DFT results

KHfO3 in C2/m, neutral O vacancy (3-fold site), 40-atom cell
functional: rev-vdW-DF2
remark: doubtful
computed largest energy gap near the Fermi level: 1.712 eV

zinc-blende CdS in F-43m, Ge substituting for Cd, 1 in 16
functional: HSE06
computed largest energy gap near the Fermi level: 1.457 eV
computed HOMO-LUMO energy gap ΔEHL: 1.457 eV
lab value: undoped CdS (sphalerite, F-43m): band gap = 2.42 eV (298 K)

CdP2 in Pna21, Au substituting for Cd, 12.5% Au
functional: LAK
computed largest energy gap near the Fermi level: 1.677 eV
computed HOMO-LUMO energy gap ΔEHL: 0.000 eV
lab value: undoped CdP2 (P43212): band gap = 2.02 eV (single crystal, 293 K)

RhAlCl6, sheet
functional: r2SCAN+rVV10
computed largest energy gap near the Fermi level: 2.392 eV
computed HOMO-LUMO energy gap ΔEHL: 2.392 eV